Computed values

Crystal  Symmetry  Case  Functional  Remark  Result  lab value
Sc2HfO5  Cmcm  -  PET-MAD-S 1.6 (machine-learned potential)  -  V/N 13.4 Å³ per atom  -
Ag5Li  Pmmm  -  DFT-HSE06  -  calculated VBM–CBM gap 0.00 eV  -
HfTaZnGa  I-4m2, #119  -  DFT-PBEsol  -  Debye temperature (elastic) 304.5 K  -
AuSnAs  P3m1  -  r2SCAN+SOC  doubtful: it includes the strain energy of another functional's geometry  formation energy per atom -0.03 eV/atom  -
CsH2N  P1, #1  -  DFT (LDA)  -  V/N 16.9 Å³ per atom  -
Cd2SiS4  I-42m  -  DFT-r2SCAN  -  V/N 24.8 Å³ per atom  -
RhPt  Pm-3m, #221  -  DFT-HSE06  without LO-TO splitting  maximum zone-center phonon frequency (no LO-TO splitting) 174 cm-1  -
Cs3La3S3Te2Se  Cm, #8  -  HISS  -  K_0 34 GPa  -
K3SbTe3  R3m, #160  -  SevenNet-0 (machine-learned potential)  -  formation energy per atom -0.78 eV/atom  -
SiP  R-3m, #166  +2% biaxial strain in the (0001) plane, other dimensions held  sX-LDA  -  calculated VBM–CBM gap 0.56 eV  unstrained SiP (Cmc21): band gap 1.71 eV
Cd4ZnSe2Te3  Imm2, #44  -  DFT-HSE06  without LO-TO splitting  maximum zone-center phonon frequency (no LO-TO splitting) 188 cm-1  -
Sn3VS7Te  P3m1, #156  -  HSE06+D3(BJ)  -  calculated VBM–CBM gap 0.00 eV  -
Mg2Zn3Al  R-3m, #166  -  DFT-HSE06  -  calculated VBM–CBM gap 0.00 eV  -
Ta3Pb  Cmcm, #63  -  DFT-HSE06  without LO-TO splitting  maximum zone-center phonon frequency (no LO-TO splitting) 189 cm-1  -
Au2GeSSe2  Cmc21, #36  -  DFT-PBEsol  -  hole effective mass (harmonic mean over directions) 0.771 m_e  -
Sn2HgO2Cl2  C2/m  -  r2SCAN+rVV10  without LO-TO splitting  maximum zone-center phonon frequency (no LO-TO splitting) 502 cm-1  -
CaTiIr  P4/nmm, #129  -  HSE03+SOC  -  DOS within ~0.2 eV of E_F 0.881 states/eV per atom  -
Mg4PdSn  I422  on the lattice of Mg4PdAl  rMS-RPBEl  -  DOS within ~0.2 eV of E_F 0.402 states/eV per atom  -
TaPd  P4/nmm  -  DFT (LDA)  -  min. optical phonon freq. at Γ (imag. as negative) 133.3 cm-1  -
In2AlGaTe6  P1, #1  -  DFT-r2SCAN  -  transverse sound velocity v_t of the polycrystalline aggregate 1.666 km s⁻¹; Debye temperature (elastic) 168.7 K  -
Ti3NbW2Al2  I4mm, #107  -  rMS-RPBEl  -  V/N 16.3 Å³ per atom  -
ScTiNO2  I212121  -  r2SCAN+rVV10  -  V/N 10.7 Å³ per atom  -
LiTlZrF6  P312, #149  -1.5% biaxial strain in the (0001) plane  DFT-PBEsol  without LO-TO splitting  maximum zone-center phonon frequency (no LO-TO splitting) 569 cm-1  -
CdSc2O  R3m, #160  -  DFT-HSE06  -  DOS within ~0.2 eV of E_F 0.470 states/eV per atom; average Fermi velocity 3.906 10⁵ m/s  -
CuInSb  P3m1  -  DFT-r2SCAN  -  formation energy per atom 0.09 eV/atom  -
CsInS2  R-3m  -  DFT-PBEsol  -  K_0 46 GPa  -
Cd3Zn2S4Te  R3m  -  GW (G0W0 from r2SCAN)  -  calculated minimum vertical band gap 1.359 eV  -
Pd2AgGa  P4/mmm, #123  -  PET-OMat-S (machine-learned potential)  without LO-TO splitting  maximum zone-center phonon frequency (no LO-TO splitting) 204 cm-1  -
Cu2InGaO4  Pmma, #51  -  PET-OMat-S (machine-learned potential)  -  K_0 129 GPa  -
Sc2AuIn  P4/mmm, #123  -  SG4  -  formation energy per atom -0.65 eV/atom  -
Ca2InO3Cl  P4/nmm, #129  -  vdW-DF-C09  -  calculated minimum vertical band gap 3.132 eV  -
Ga3AlP4  R3m, #160  -0.8% uniaxial strain along [0001]  AM05  -  calculated minimum vertical band gap 1.677 eV  -